Compound  Symmetry  System  Functional  Result  experimental value
Hg4CdO5  C2  -  r²SCAN+rVV10  heat of formation -0.60 eV per atom  -
BaFeSi2O6  I4/m  -  HSE06  electronic band gap at the HSE06 level 4.27 eV  -
FeCO3  C2/c  -  HSE06  HSE06 band gap reduction on ferromagnetic spin alignment 0.06 eV; HSE06 electronic gap with all magnetic moments aligned parallel 3.65 eV  -
RbMn2CuP2  I4/mmm  -  r²SCAN  magnetization M 0.00 Bohr magnetons per atom  -
RbY2CuSe4  Cmcm  -  r²SCAN  calculated density 5.06 g/cm3; formation energy with respect to competing phases -21 meV atom⁻¹; cohesive energy per atom 4.63 eV per atom  -
La2BiH3  C2/m  -  HSE06  volume 19.2 Å^3/atom  -
LiAlS2  Pna2_1  -  PBE0  heat of formation -1.44 eV per atom  -
CrSCl  I41md  -  GGA-PBE  heat of formation -0.90 eV per atom  -
jadeite-type NaAlGe2O6  -  -  GGA-PBE  volume 11.6 Å^3/atom  -
LaBiAs  P4/nmm  -  r²SCAN  volume 29.2 Å^3/atom  -
AlBAs2  I-42d  -  HSEsol  heat of formation -0.23 eV per atom  -
CrNiB  Cmcm  -  r²SCAN  calculated density 7.20 g/cm3; formation energy with respect to competing phases 69 meV atom⁻¹; cohesive energy per atom 5.00 eV per atom; DOS(EF) 0.37 per eV per atom  -
BaO2H2(O2)  P-1  -  r²SCAN  magnetization M 0.00 Bohr magnetons per atom  -
LaYAl2O6  Pmc2_1  -  GGA-PBE  heat of formation -3.27 eV per atom  -
VCoNi2  I4/mmm  spin polarization neglected  r²SCAN  calculated electronic band gap 0.00 eV  -
Cu2CoAlS4  P-4m2  -  r²SCAN  heat of formation -0.68 eV per atom  -
RbNaCdSe2  P3m1  -  r²SCAN  volume 30.0 Å^3/atom  -
CrS  P63/mmc  -  r²SCAN  volume 16.0 Å^3/atom  volume = 14.81 Å³/atom (diffraction)
Ti2CoCu3In2  Pn-3m  -  r²SCAN  heat of formation -0.17 eV per atom  -
CsPbBr3  P4/mbm  -  HSEsol  calculated minimum direct energy gap 2.26 eV; calculated density 4.92 g/cm3; formation energy with respect to competing phases 4 meV atom⁻¹  CsPbBr3 (orthorhombic, Pnma): density = 4.86 g/cm³
IrTeI  P-3m1  -  r²SCAN+rVV10  magnetization M 0.00 Bohr magnetons per atom  -
BaMnZnP2  I-4m2  -  r²SCAN  calculated minimum direct energy gap 0.98 eV  -
Na4FeO4  C2/c  -  r²SCAN+U  volume 13.7 Å^3/atom  Na4FeO4 (P-1): volume = 13.48 Å³/atom (diffraction)
CaFe2O4  Fd-3m  -  r²SCAN  maximum local magnetic moment 3.91 Bohr magnetons; net magnetization 0.00 T; energetic preference for ferromagnetism over the lowest-lying alternative ordering -53 meV per magnetic atom  CaFe2O4 (Pnma): ordered moment = 4 μB (for Fe, 4.2 K)